Calculated properties

When Ge substituting for Al (site 1 of 2) in IrAl3 (Pnma) (1 in 24) is calculated with r2SCAN (remark: doubtful), the substitutional energy is 1.76 eV.
We ran AM05 on Cd3Mg2ZnSe5Te (Cm) (remark: doubtful: it includes the strain energy of another functional's geometry) and found that its E_form is -0.72 eV/atom.
When the (010) surface of MgZn3O4 (Cmcm) (7.8 Å film) is calculated with LDA, the electron affinity χ is 4.67 eV.
We ran PBEsol on an Ag-on-Bi substitution in BiGaPt5 (P4/mmm) (1 in 4) and found that its D(E) averaged from about 0.4 eV below to about 0.4 eV above E_F is 0.537 states/eV per atom.
When PtLu2 (Pnma) is calculated with r2SCAN, the D(E) averaged from about 0.4 eV below to about 0.4 eV above E_F is 0.808 states/eV per atom.
We ran r2SCAN on a neutral Ge vacancy in Ga2Co3Ge (Cmmm) (24-atom cell) (remark: doubtful: the cell isn't fully relaxed) and found that its D(E) averaged from about 0.4 eV below to about 0.4 eV above E_F is 0.502 states/eV per atom, its DOS spin polarization near E_F is 20.31 %, its net spin magnetic moment per cell is 4.392 μB and its largest on-site spin moment is 0.676 μB.
When Ta6FeGa2 (P-62m) is calculated with PBEsol, the V/N is 16.3 Å3/atom.
We ran SOGGA on diindium sulfide (P2_1/m) and found that its theoretical energy band gap is 0.00 eV.
We ran r2SCAN+D3(BJ)-ATM on a Sb-on-Hf substitution in HfAg2Rb2S4 (C222) (1 in 4) and found that its net spin magnetic moment per cell is 1 μB and its largest on-site spin moment is 0.161 μB.
We ran PBEsol on a neutral Sr self-interstitial in PbSr3Te4 (P4/mmm) (32-atom cell, from the pure elements) and found that its defect formation energy is -0.39 eV.
When CuYS2 (P2_12_12_1) is calculated with r2SCAN+D3(BJ), the theoretical width of the largest electronic gap close to E_F is 1.338 eV and the theoretical energy of the lowest unoccupied state relative to the highest occupied state is 1.338 eV.
When a neutral Zr-on-Ir antisite in GaIrZr4 (P4/mcc) (24-atom cell) is calculated with rev-vdW-DF2, the D(E) averaged from about 0.4 eV below to about 0.4 eV above E_F is 1.155 states/eV per atom.
We ran r2SCAN+D3(BJ)-ATM on a Sr-on-Ba substitution in CuPtBa (P-6m2) (1 in 8) and found that its D(E) averaged from about 0.4 eV below to about 0.4 eV above E_F is 0.395 states/eV per atom.
When AuIn2 (Fm-3m) is calculated with PBEsol, the V/N is 23.2 Å3/atom. In the lab, it shows a volume of 22.91 Å³/atom (diffraction).
When Zr2Ni2Ge3 (Cmcm) is calculated with MACE-MPA-0 (machine-learned potential), the minimum optical phonon frequency ω_min at the Γ point (imaginary modes negative) is 50.08 cm⁻¹.
When a Sn-on-Co substitution in C15 Co2Nb (1 in 16) is calculated with r2SCAN+rVV10, the substitutional energy is 0.27 eV.
When a Ni-on-Zn substitution in chalcopyrite-type zinc germanium diphosphide (1 in 8) is calculated with HSE06 (remark: doubtful), the net spin magnetic moment per cell is 0.250 μB and the largest on-site spin moment is 0.265 μB.
When the (110) surface of Ti4Rh5Al (P4/mmm) (8.2 Å film) is calculated with LDA, the D(E) averaged from about 0.2 eV below to about 0.2 eV above E_F is 0.980 states/eV per atom.
When a (11-20)-oriented cadmium(II) sulfide surface (R3m) (8.2 Å film) is calculated with r2SCAN+D3(BJ)-ATM, the ionization potential (IP) is 6.32 eV. When CdS (P63mc) is measured, the ionisation energy is 7.21 eV.
When the (100) surface of Fe4Pt2Pd3 (C2/m) (4.0 Å film) is calculated with r2SCAN, the net magnetic moment μ is 1.72 Bohr magnetons per atom.
When SnIn12Ca3 (P4/mmm) is calculated with r2SCAN, the lattice parameter along the a axis is 4.660 Å and the unit-cell edge length c is 19.20 Å.
We ran BEEF-vdW on Ni9Fe2As (P4/mmm) and found that its D(E) averaged from about 0.4 eV below to about 0.4 eV above E_F is 0.879 states/eV per atom, its DOS spin polarization near E_F is -49.75 % and its largest on-site spin moment is 2.889 μB.
We ran PBE0+SOC on a neutral Te vacancy (site 1 of 4) in CdZnSeTe (P1) (32-atom cell) and found that its theoretical width of the largest electronic gap close to E_F is 2.043 eV and its theoretical energy of the lowest unoccupied state relative to the highest occupied state is 2.043 eV.
When Be substituting for Sn in Ruddlesden-Popper Ba2SnO4 (I4/mmm) (1 in 5) is calculated with r2SCAN+D3(BJ)-ATM, the net spin magnetic moment per cell is 2 μB and the largest on-site spin moment is 0.417 μB.